[PBE+D3(BJ)] SnSiGe2 (space group P-4m2), ε_[100] = -3%, uniaxial: energy relative to the unstrained cell = 7.552 meV/atom, uniaxial stress, positive in tension = -3.087 GPa
[PBE] Sb4Bi3Br3 (space group C2/m), at a pressure of 1 GPa: longest distance from Bi to its first shell of neighbours = 3.196 Å, change in volume = -6.604 %
[HSE06] MnO2 (space group Fm-3m): largest spin moment on one atom = 3.812 μB; vs experimental value: MnO2 (P42/mnm): ordered moment 2.34 μB (for Mn)
[PET-OMat-S (machine-learned potential)] SrScSn2Si2 (space group Amm2), -0.5% (001) biaxial strain: volume = 24 Å³/atom
[PBEsol] CsAu3AsCl (space group P3m1): hole mass (harmonic mean over directions) = 0.324 m_e
[PBE] Zr2NbN3 (space group P-3m1), +3.6% (11-20) biaxial strain: lattice constant a = 3.281 Å, lattice constant c = 8.106 Å, density = 7.199 g/cm³, mean distance to the nearest neighbour = 2.273 Å, shortest distance from Nb to its first shell of neighbours = 2.253 Å, longest distance from Nb to its first shell of neighbours = 2.318 Å
[PBEsol] ScLuO3 (space group P3m1), -3% uniaxial strain along [1-100], other dimensions held: uniaxial stress, positive in tension = -9.336 GPa
[r²SCAN+D3(BJ)-ATM] tetragonal perovskite KNbO3, ε_[110] = -0.75%, uniaxial: volume = 13 Å³/atom; vs experimental value: unstrained KNbO3 (P4mm): volume 12.98 Å³/atom (diffraction)
[MACE-MPA-0 (machine-learned potential)] Co5Cu (space group P-3m1), -0.8% (0001) biaxial strain: energy relative to the unstrained cell = 1.923 meV/atom, mean in-plane stress, positive in tension = -3.562 GPa
[PBEsol] Sb2GaAs3 (space group P3m1), in the unit cell of In2GaAs3: density of states within about 0.2 eV of the Fermi level = 0.409 states/eV per atom
[MACE-MPA-0 (machine-learned potential)] PdCuAuSn (space group Pmm2), -2.4% biaxial strain in the (100) plane: energy relative to the unstrained cell = 7.847 meV/atom, mean in-plane stress, positive in tension = -3.364 GPa
[MACE-MPA-0 (machine-learned potential)] BaSrZn2Ge2 (space group P-6m2) (remark: without LO-TO splitting): top optical phonon = 167 cm-1